First-principles data

Formula & Space group & System & lab value & Functional & Remark & Result \\
\hline
(001)-oriented InTa$_{4}$ surface & #87 & 6.9 Å film & - & WC & - & DOS near E$_{F}$ (about ±0.2 eV) 0.921 states/eV per atom \\
(100)-oriented Cs$_{3}$H$_{2}$F surface & #139 & 8.7 Å film & - & PBEsol & - & ionization energy 2.8 eV \\
rock-salt GaAs & Fm-3m & - & GaAs (F-43m): volume = 22.59 Å³/atom (diffraction) & PET-OMat-S (machine-learned potential) & - & cell volume per atom 20 Å^3/atom \\
NiN$_{2}$S$_{2}$ & #12 & - & - & rVV10 & - & E$_{f}$ -0.2 eV/atom \\
Au4InSb3O8 & R-3m & - & - & r2SCAN & - & E$_{f}$ -0.8 eV/atom \\
(11$\bar{2}$0)-oriented GaVO$_{2}$ surface & #166 & 4.1 Å film & - & r²SCAN+rVV10 & - & DOS near E$_{F}$ (about ±0.2 eV) 0.396 states/eV per atom \\
(110)-oriented ordered Hf$_{0.6}$Zr$_{0.4}$C surface & #139 & 6.9 Å film & - & r²SCAN+SOC & - & DOS near E$_{F}$ (about ±0.2 eV) 0.147 states/eV per atom \\
(100)-oriented Au$_{2}$RbPSe$_{4}$ surface & #23 & 12.8 Å film & - & PBEsol+D3(BJ) & - & ionization energy 4.7 eV \\
InBSb$_{2}$ & #156 & - & - & PBEsol & without LO-TO splitting & maximum zone-center phonon frequency (no LO-TO splitting) 509 cm⁻¹ \\
Co$_{3}$Si$_{7}$ & #229 & substitutional Ge impurity at the Si site (4-fold site), 3.57% Ge & - & HSE06 & - & lattice parameter a 7.881 Å; average distance from the dopant site to its 4 nearest neighbors 2.360 Å; change in average atomic volume 0.482 % \\
NiPt$_{2}$Co & #139 & - & - & PBEsol & - & elastic modulus C$_{12}$ 207.9 GPa; elastic modulus C$_{13}$ 196.3 GPa; elastic modulus C$_{33}$ 342.6 GPa; elastic modulus C$_{44}$ 144.7 GPa; max. atomic spin moment m$_{s}$ 1.904 Bohr magnetons; isotropic Poisson ratio (VRH) 0.299 \\
Hg2SeTe & Pmn21 & (110) surface, 8.0 Å film & - & PBEsol & - & ionization energy 5.4 eV \\